Simulation summary

DFT-r2SCAN run on orthorhombic MgCaSrAsSb (space group Cmc2_1) finished: energy of formation = -1.21 eV per atom
r2SCAN+SOC run on CaLaAuGe (space group F-43m), neutral Ge interstitial, 32-atom cell finished: density of states within about 0.4 eV of the Fermi level = 0.342 states/eV per atom
DFT-PBEsol run on monoclinic Bi3GaAl2Cd3Te3 (space group Cm) finished: shear modulus (Hill average) = 18.20 GPa, Young's modulus (Hill average) = 47.63 GPa, highest zone-centre vibration of the computed cell = 290.6 cm⁻¹, energy of mixing from CdAlBiTe and CdGaBiTe in the R3m structure = 1.121 meV/atom, Poisson's ratio (Hill average) = 0.309, longitudinal speed of sound in a polycrystal = 3.263 km/s
DFT-PBEsol run on Cu2SnTe3 (space group Cm) finished: density of states within about 0.4 eV of the Fermi level = 0.235 states/eV per atom
DFT-r2SCAN run on tetragonal NiSc2Mg (space group P4/mmm) finished: density of states within about 0.4 eV of the Fermi level = 0.715 states/eV per atom
r2SCAN+D3(BJ) run on monoclinic arsenic tritelluride, Cd replacing As (Cd_{As}) (6-fold site), 1 in 12 (remark: doubtful) finished: substitution energy = -0.30 eV
WC run on trigonal Sr5BaN3H3 (space group P31m) (remark: doubtful: it includes the strain energy of another functional's geometry) finished: energy of formation = -0.67 eV per atom
SevenNet-0 (machine-learned potential) run on (010)-oriented monoclinic YO2 surface (space group C2/m), 5.6 Å film finished: surface energy = 1.16 J/m²
DFT-r2SCAN run on β-dichromium nitride (space group P-31m), W replacing Cr (W_{Cr}), 1 in 18 finished: density of states within about 0.4 eV of the Fermi level = 1.002 states/eV per atom
DFT-PBEsol run on monoclinic Al3Mg9Ba (space group C2/m), Cu replacing Mg (Cu_{Mg}) (10-fold site), 1 in 36 (remark: doubtful) finished: substitution energy = -0.12 eV
DFT-PBEsol run on tetragonal Cu2HoSi2 (space group I4/mmm), neutral vacant Ho site (Va_{Ho}), 25-atom cell finished: density of states within about 0.4 eV of the Fermi level = 0.982 states/eV per atom, spin polarisation near the Fermi level = -69.46 %, net spin moment of the cell = 14.66 μB, largest spin moment on one atom = 3.666 μB
optPBE-vdW run on Ga4PAs2Sb (space group Pm), neutral Sb-on-As antisite (site 1 of 2), 32-atom cell, from the pure elements (remark: doubtful: it includes the strain energy of another functional's geometry) finished: defect formation energy = 0.75 eV
HSE06+D3 run on monoclinic Pt2Se3S (space group P2/m) finished: energy of mixing from PtS2 and PtSe2 in the R-3m structure = 6.116 meV/atom
GAM run on (10-11)-oriented rhombohedral Al6AuLa2Ge4 surface (space group R-3m), 11.0 Å film (remark: doubtful) finished: density of states within about 0.2 eV of the Fermi level = 0.438 states/eV per atom
DFT-PBEsol run on (100)-oriented orthorhombic Zn2NBr surface (space group Pna2_1), 9.3 Å film finished: surface energy = 0.66 J/m²
rVV10 run on hexagonal AlGa3Se3S (space group P6_3mc), Ge replacing Al (Ge_{Al}), 1 in 6 finished: calculated widest gap near the Fermi level = 0.337 eV, calculated gap between filled and empty levels = 0.000 eV
r2SCAN+D3(BJ)-ATM run on (110)-oriented tetragonal RhSc4Mg3 surface (space group P4/mmm), 9.2 Å film (remark: doubtful) finished: net moment = 0.19 μB per atom
DFT-HSE06 run on (010)-oriented monoclinic Li2TeS3 surface (space group P2_1/c), 17.0 Å film finished: ionization potential = 6.86 eV
DFT-r2SCAN run on (110)-oriented tetragonal Ni5Fe surface (space group P4/mmm), 5.2 Å film finished: surface energy = 2.54 J/m²
DFT-PBEsol run on (110)-oriented tetragonal Ru3V2Zr surface (space group P4/mmm), 6.3 Å film finished: density of states within about 0.2 eV of the Fermi level = 1.092 states/eV per atom
DFT-r2SCAN run on cubic Cu4PdNb (space group F-43m), neutral vacant Pd site (Va_{Pd}), 24-atom cell finished: mean outward shift of the defect site's first shell of neighbours = -0.011 Å, largest shift of a host atom = 0.013 Å
HSEsol run on monoclinic FeCaO2Cl (space group C2/m) (remark: not the ground state) finished: calculated widest gap near the Fermi level = 2.805 eV, calculated gap between filled and empty levels = 2.805 eV, largest spin moment on one atom = 4.026 μB
PET-OMAD-S (machine-learned potential) run on Au7AgSn2Sb2 (space group C2/m), neutral Sb vacancy, 24-atom cell, from the pure elements finished: defect formation energy = 0.99 eV
DFT-HSE06 run on monoclinic Cd2Ge2P3As (space group C2), Si replacing As (Si_{As}), 1 in 4 (remark: doubtful: it includes the strain energy of another functional's geometry) finished: substitution energy = 1.63 eV
WC run on orthorhombic Pb3Se2S (space group Cmcm) (remark: doubtful: it includes the strain energy of another functional's geometry) finished: energy of mixing from PbS and PbSe in the P63/mmc structure = 4.932 meV/atom
DFT-r2SCAN run on GdRuSi (space group P4/nmm) finished: net moment = 2.56 μB per atom [lab value: saturation moment per atom 2.133 μB (magnetization)]
PET-OMat-S (machine-learned potential) run on (11-20)-oriented hexagonal Al2Sr surface (space group P6/mmm), 6.9 Å film finished: surface energy = 0.94 J/m²
r2SCAN+rVV10 run on (010)-oriented orthorhombic SnPb4Se2Te3 surface (space group Imm2), 6.3 Å film finished: calculated band gap = 1.25 eV
r2SCAN+D3(BJ)-ATM run on (001)-oriented monoclinic Zr2Hf2N3 surface (space group C2/m), 10.8 Å film finished: density of states within about 0.2 eV of the Fermi level = 0.428 states/eV per atom
MACE-MPA-0 (machine-learned potential) run on tetragonal Pd5ScSi (space group P4/mmm), neutral vacant Sc site (Va_{Sc}), 28-atom cell, from the pure elements finished: defect formation energy = 4.55 eV
DFT-PBEsol run on monoclinic Zn2Si2PSb2As (space group C2) finished: mean distance from As to its 4 nearest neighbours = 2.456 Å, mean distance from Sb to its 4 nearest neighbours = 2.566 Å
optPBE-vdW run on Y6Al2C, (111) film, about 11 Å thick (on the ordered crystal's own axes), with Sn for the outermost Al finished: work function = 3.67 eV